r2SCAN run on InMg2SbO2 (I4/mmm), at 4 gigapascals finished: N(E) within ~0.2 eV of E_F = 0.159 states/eV per atom
r²SCAN+rVV10 run on NiCoTaSi2 (I-4m2) finished: N(E) within ~0.2 eV of E_F = 0.584 states/eV per atom
r²SCAN+rVV10 run on ordered SnS0.25Se0.5Te0.25 (Pm), with the lattice vectors of Ge4SSe2Te finished: N(E) within ~0.2 eV of E_F = 0.073 states/eV per atom
PBE run on Al6CuPt2 (I4/mmm) finished: N(E) within ~0.2 eV of E_F = 0.368 states/eV per atom
PBEsol run on TlAsGe2N4 (I-4), at 4 gigapascals (remark: doubtful: the average over energy may be far from the value at the Fermi level itself, and can even change the other way) finished: N(E) within ~0.2 eV of E_F = 0.668 states/eV per atom
PBEsol run on hcp Zn (P63/mmc) finished: N(E) within ~0.2 eV of E_F = 0.194 states/eV per atom
PBEsol run on ordered Ge0.5SiSn0.5C (Imm2), -0.75% (010) biaxial strain finished: N(E) within ~0.2 eV of E_F = 0.245 states/eV per atom, elastic strain energy = 1.440 meV/atom, mean in-plane normal stress in the tension-positive convention = -2.071 GPa
r2SCAN run on TiCuO2 (R3m) finished: N(E) within ~0.2 eV of E_F = 0.494 states/eV per atom, average band velocity magnitude at E_F = 3.031 10⁵ m/s
PW91 run on CuCo (P-6m2) finished: N(E) within ~0.2 eV of E_F = 0.966 states/eV per atom, average band velocity magnitude at E_F = 3.306 10⁵ m/s, spin polarization around the Fermi energy = -65.16 %, largest atomic spin magnetic moment = 1.687 Bohr magnetons
PBEsol run on Ti2WPdSi4 (Pm) finished: N(E) within ~0.2 eV of E_F = 0.654 states/eV per atom
PBE run on Ni3Rh5 (Cmm2), with the lattice vectors of Pt5Ni3 finished: N(E) within ~0.2 eV of E_F = 1.825 states/eV per atom, spin polarization around the Fermi energy = -7.41 %, largest atomic spin magnetic moment = 0.653 Bohr magnetons
PBEsol run on TiBi2AlO6 (R3) finished: N(E) within ~0.2 eV of E_F = 0.332 states/eV per atom
PBEsol run on B2 NiAl finished: N(E) within ~0.2 eV of E_F = 0.413 states/eV per atom, average band velocity magnitude at E_F = 7.354 10⁵ m/s, Voigt–Reuss–Hill shear modulus = 78.06 GPa, Hill-averaged Young's modulus = 203.7 GPa, elastic stiffness coefficient c11 = 222.7 GPa, elastic stiffness coefficient c12 = 149.8 GPa; vs experiment: shear modulus = 71.5 GPa (B2, 298 K), Young's modulus = 206 GPa (B2), C11 = 212 GPa, C12 = 135.4 GPa (single crystal)
revTPSS run on NiAs-type chromium antimonide finished: N(E) within ~0.2 eV of E_F = 0.527 states/eV per atom, average band velocity magnitude at E_F = 4.883 10⁵ m/s, spin polarization around the Fermi energy = 29.83 %, largest atomic spin magnetic moment = 2.784 Bohr magnetons; vs experiment: ordered moment = 2.48 μB (for Cr, give or take 0.13, at 1.5 K, by neutron diffraction, on a single crystal)
BLYP run on hafnium silicon telluride, two-dimensional structure, +1% equibiaxial in-plane strain (remark: doubtful) finished: N(E) within ~0.2 eV of E_F = 0.298 states/eV per atom
r2SCAN run on Nb4TiN5 (I4/mmm), +0.5% biaxial strain in the (100) plane finished: N(E) within ~0.2 eV of E_F = 0.424 states/eV per atom, elastic strain energy = 0.876 meV/atom, mean in-plane normal stress in the tension-positive convention = 2.602 GPa
PBE run on PtPd2 (P-3m1) finished: N(E) within ~0.2 eV of E_F = 1.929 states/eV per atom, average band velocity magnitude at E_F = 3.109 10⁵ m/s
RPBE run on Bi2Pt2ZrSr (R3m), +1.5% (0001) biaxial strain finished: N(E) within ~0.2 eV of E_F = 0.093 states/eV per atom
SCAN run on molybdenum iron boride (P4/mbm), ε_[100] = -1%, uniaxial finished: N(E) within ~0.2 eV of E_F = 0.461 states/eV per atom, spin polarization around the Fermi energy = 0.49 %, largest atomic spin magnetic moment = 2.028 Bohr magnetons
TPSS run on V2ScN2Br (P-6m2) finished: N(E) within ~0.2 eV of E_F = 0.753 states/eV per atom
AM05 run on VTiSi2 (Pmmm) finished: N(E) within ~0.2 eV of E_F = 0.670 states/eV per atom, average band velocity magnitude at E_F = 3.939 10⁵ m/s
WC run on TaZrCN (P4/mmm), ε_[001] = +1.6%, uniaxial finished: N(E) within ~0.2 eV of E_F = 0.343 states/eV per atom, average band velocity magnitude at E_F = 8.369 10⁵ m/s
r2SCAN run on BiPtSr (P-6m2), at 2 gigapascals finished: N(E) within ~0.2 eV of E_F = 0.414 states/eV per atom, average band velocity magnitude at E_F = 6.435 10⁵ m/s
PBE run on TiVO4 (Cmmm) finished: N(E) within ~0.2 eV of E_F = 0.463 states/eV per atom, spin polarization around the Fermi energy = 99.87 %, largest atomic spin magnetic moment = 1.087 Bohr magnetons
WC run on Pt (Fm-3m) finished: N(E) within ~0.2 eV of E_F = 1.833 states/eV per atom, average band velocity magnitude at E_F = 4.217 10⁵ m/s, Voigt–Reuss–Hill shear modulus = 66.74 GPa, Hill-averaged Young's modulus = 185.3 GPa, elastic stiffness coefficient c11 = 343.1 GPa, elastic stiffness coefficient c12 = 244.3 GPa; vs experiment: shear modulus = 64 GPa (approximate, depends on sample preparation), Young's modulus = 172 GPa (in tension), C11 = 348.7 GPa (single crystal, 300 K, inelastic X-ray scattering), C12 = 251 GPa (cubic, single crystal, 298 K)
PBEsol run on Al2CuTi (Imm2), ε_[010] = +4.5%, uniaxial finished: N(E) within ~0.2 eV of E_F = 0.832 states/eV per atom, average band velocity magnitude at E_F = 3.577 10⁵ m/s, elastic strain energy = 16.80 meV/atom, axial stress under uniaxial loading (tensile positive) = 7.894 GPa
PBEsol run on TiMoCo4 (F-43m), +1.5% uniaxial strain along [111], other dimensions held finished: N(E) within ~0.2 eV of E_F = 1.777 states/eV per atom, elastic strain energy = 3.237 meV/atom, axial stress under uniaxial loading (tensile positive) = 6.546 GPa
PBEsol run on Sn2NiCu4Ag (Amm2), -0.5% (100) biaxial strain finished: N(E) within ~0.2 eV of E_F = 0.378 states/eV per atom, mean in-plane normal stress in the tension-positive convention = -0.867 GPa
PW91 run on Ag4SrCTe (R3m) finished: N(E) within ~0.2 eV of E_F = 0.260 states/eV per atom
PBE run on InGaPBi (R3m) finished: N(E) within ~0.2 eV of E_F = 0.071 states/eV per atom, Voigt–Reuss–Hill shear modulus = 23.36 GPa, Hill-averaged Young's modulus = 59.74 GPa, elastic stiffness coefficient c11 = 80.82 GPa, elastic stiffness coefficient c12 = 30.71 GPa, elastic stiffness coefficient c13 = 23.31 GPa
PBE run on rock-salt ScBi (Fm-3m) finished: N(E) within ~0.2 eV of E_F = 0.198 states/eV per atom, average band velocity magnitude at E_F = 6.037 10⁵ m/s, Voigt–Reuss–Hill shear modulus = 31.03 GPa, Hill-averaged Young's modulus = 79.22 GPa, elastic stiffness coefficient c11 = 133.4 GPa, elastic stiffness coefficient c12 = 21.94 GPa
PBE run on ThCr2Si2-type Ru2BaAs2, -0.75% (001) biaxial strain finished: N(E) within ~0.2 eV of E_F = 0.387 states/eV per atom, elastic strain energy = 1.315 meV/atom, mean in-plane normal stress in the tension-positive convention = -1.206 GPa